| formula | space group | case | theory | volume [Å3/atom] | measured |
|---|---|---|---|---|---|
| ordered Mg<sub>0.4</sub>Cd<sub>0.4</sub>Hg<sub>0.2</sub>Te | #44 | (100) plane strained biaxially by -0.8% | PBEsol | 34 | - |
| stibnite antimony sulfide | - | (001) plane strained biaxially by +1.5% | r2SCAN+D3(BJ) | 25 | unstrained Sb2S3 (Pnma): volume 24.37 Å³/atom (diffraction) |
| GePtO<sub>4</sub> | #109 | - | SevenNet-l3i5 (machine-learned potential) | 11 | - |
| TiHfSSe3 | P3m1 | - | BEEF-vdW | 25 | - |
| Ti4ZrN4 | I4/m | - | MACE-MPA-0 (machine-learned potential) | 11 | - |
| Zr<sub>2</sub>AlC | #160 | - | HSE12 | 17 | - |
| Ga<sub>2</sub>AlN<sub>2</sub>P | #44 | (001) plane strained biaxially by +0.8% | PBEsol | 14 | - |
| TaNi<sub>2</sub> | #65 | - | r2SCAN+rVV10 | 13 | TaNi2 (I4/mmm): volume 13.23 Å³/atom (diffraction) |